Computed values

ordered Cd0.5Zn0.5Se0.25Te0.75 [No. 8] was studied in r2SCAN, where its volume equals 30 Å³/atom. Within r2SCAN+D3(BJ), SeO3 [P21/c] is found to have a volume of 14 Å³/atom. Measurements on SeO3 (P-421c) find a volume of 15.32 Å³/atom (diffraction). InGa2As2Sb [No. 8] was studied in vdW-DF2, where its volume equals 31 Å³/atom. HfRuCoGa [No. 216] was studied in HSE06, where its volume equals 14 Å³/atom. Mg3GaN [Pm-3m] was studied in HISS, where its volume equals 15 Å³/atom. BaInN [P4/nmm] was studied in HSE06, where its volume equals 24 Å³/atom. Within MS-B86bl, BaN2 (barium pernitride) [No. 139] is found to have a volume of 19 Å³/atom. As measured, BaN2 (C2/c) has a volume of 18.37 Å³/atom (295 K, diffraction). Within r2SCAN0, ordered Zn0.25Cd0.5Hg0.25S0.75Se0.25 [No. 6] is found to have a volume of 25 Å³/atom.